Calculated properties

1. hexagonal potassium nickel trichloride (KNiCl₃) (P6₃cm): r2SCAN+U cell volume per atom 24.1 Å³ per atom; vs lab value: volume = 23.80 Å³/atom (diffraction)
2. monoclinic Ba₂Sr₅Ca₄ (C2/m): DFT (r2SCAN) cell volume per atom 52.5 Å³ per atom
3. orthorhombic Rb₂PbHBr₅ (Cmc2₁): r2SCAN+rVV10 cell volume per atom 32.5 Å³ per atom
4. monoclinic NaAsTe₂ (C2): r2SCAN+rVV10 cell volume per atom 30.1 Å³ per atom
5. orthorhombic Ba₂LaMnSe₅ (Cmc2₁): r2SCAN+rVV10 cell volume per atom 30.1 Å³ per atom
6. orthorhombic Y₆PtS₄ (Cmcm): DFT (r2SCAN) cell volume per atom 22.8 Å³ per atom
7. BaPd3Si2 (P6/mmm): DFT (r2SCAN) cell volume per atom 18.8 Å³ per atom
8. orthorhombic AlSbSe₃ (Cmc2₁): r2SCAN+rVV10 cell volume per atom 27.6 Å³ per atom
9. cubic CmPt₂ (Fd3̄m): DFT (r2SCAN) cell volume per atom 19.1 Å³ per atom
10. K2TlInBr6 (R3): r2SCAN+rVV10 cell volume per atom 35.7 Å³ per atom
11. monoclinic RbNpF₅ (C2/c): r2SCAN+U cell volume per atom 24.5 Å³ per atom
12. LaMnAl11 (C2/m): DFT (r2SCAN) cell volume per atom 17.2 Å³ per atom
13. C18H11BF2N2O2 (P21): r2SCAN+rVV10 cell volume per atom 9.6 Å³ per atom
14. tetragonal Ba₃Pa₂O₅N₂ (I4/mmm): DFT (r2SCAN) cell volume per atom 18.6 Å³ per atom
15. triclinic Li₄Cr₃(CO₃)₆ (P1̄): r2SCAN+U cell volume per atom 9.8 Å³ per atom
16. KFeIrP2 (I-4m2): DFT (r2SCAN) cell volume per atom 19.7 Å³ per atom
17. Fr2BiCuCl6 (Fm-3m): r2SCAN+rVV10 cell volume per atom 28.7 Å³ per atom
18. Cs2Y2NpSe6 (C2/m): r2SCAN+rVV10 cell volume per atom 34.5 Å³ per atom
19. orthorhombic Sr₆Ca₂MnFe₇O₂₄ (Cmm2): r2SCAN+U cell volume per atom 11.2 Å³ per atom
20. trigonal Ca₂EuP₂ (P3̄m1): r2SCAN+rVV10 cell volume per atom 27.2 Å³ per atom
21. monoclinic La₆FeRh₂ (P2₁/c): DFT (r2SCAN) cell volume per atom 29.5 Å³ per atom
22. monoclinic FrK₄F₅ (C2/m): DFT (r2SCAN) cell volume per atom 20.9 Å³ per atom
23. monoclinic La₆P₃OS₂ (C2/m): r2SCAN+rVV10 cell volume per atom 25.0 Å³ per atom
24. orthorhombic Sm₃Zn₁₁ (Immm): DFT (r2SCAN) cell volume per atom 18.0 Å³ per atom